First-principles data

| formula | space group | functional | volume [Å³ per atom] | measured |
|---|---|---|---|---|
| ordered In$_{0.2}$Ga$_{0.4}$Al$_{0.4}$Sb | C2 | r2SCAN+rVV10 | 29.9 | - |
| TiNbMo2N2 | P4mm | r²SCAN | 12.1 | - |
| S$_2$Si | P4$_2$/mcm | HSE | 34.9 | S2Si (I-42d): volume 21.34 Å³/atom (diffraction) |
| LiO$_4$TaZn | P4$_3$22 | r2SCANh | 11.0 | - |
| AgCuSiTe$_3$ | Cc | r2SCANh | 28.0 | - |
| BGd$_3$Si$_3$ | Imm2 | r²SCAN | 19.3 | - |
| Ti3BeB5 | Pmma | r²SCAN | 8.9 | - |
| AsCuTe | Pnma | r²SCAN | 24.7 | - |
| MgN$_3$Nb$_2$ | P6$_3$/mcm | r²SCAN | 10.3 | - |
| N$_4$ThY$_3$ | Pm-3m | r²SCAN | 15.4 | - |
| Mg$_4$YZr$_3$ | Im-3m | r²SCAN | 23.0 | - |
| Gd$_8$O$_{48}$Sc$_8$TeW$_7$ | P1 | r²SCAN | 12.3 | - |
| FeLa$_2$MoO$_6$ | P2$_1$/c | r2SCAN+U | 12.9 | - |
| Li$_2$O$_3$Pt | Fddd | r²SCAN | 9.3 | - |
| Lu$_2$S$_5$Sc$_4$Si | Cm | r²SCAN | 18.9 | - |
| Al$_2$O$_4$Pb | P2$_1$ | r²SCAN | 14.1 | Al2O4Pb (P1): volume 14.14 Å³/atom (diffraction) |
| O$_9$Sn$_3$W$_2$ | P6$_3$/m | r²SCAN | 16.9 | - |
| BeI$_{12}$Lu$_6$ | R-3 | r²SCAN | 37.2 | - |
| As$_2$Zn$_3$ | C2/c | r²SCAN | 20.2 | As2Zn3 (Pn-3m): volume 19.61 Å³/atom (diffraction) |
| AsCu$_3$S$_3$ | P2$_1$3 | r²SCAN | 19.3 | - |
| NaLi5P2 | P4/mmm | r2SCAN+rVV10 | 14.0 | - |
| Th4CHS | Imma | r²SCAN | 23.6 | - |
| Al$_3$Ga$_3$Zn$_5$ | R3m | r²SCAN | 15.7 | - |
| Na3Au5S4 | R-3m | r²SCAN | 23.0 | - |
| CoCs$_2$H$_6$Li | P-3m1 | r2SCAN+rVV10 | 15.0 | - |
| GeLu$_3$Se$_2$ | Immm | r2SCAN+rVV10 | 22.6 | - |
| Al$_6$O$_{12}$W | P1 | HSE | 9.3 | - |
| N$_2$TiY | R-3m | r²SCAN | 11.7 | - |
| 3R-AgInO$_2$ | - | r²SCAN | 14.8 | volume 14.63 Å³/atom (diffraction) |
| Ag$_8$F$_6$S | R-3 | r2SCAN+rVV10 | 15.6 | - |
| Ag$_2$MgO$_4$Sn | C2/m | r²SCAN | 13.4 | - |
| AlF$_6$Y | R-3 | r²SCAN | 14.7 | - |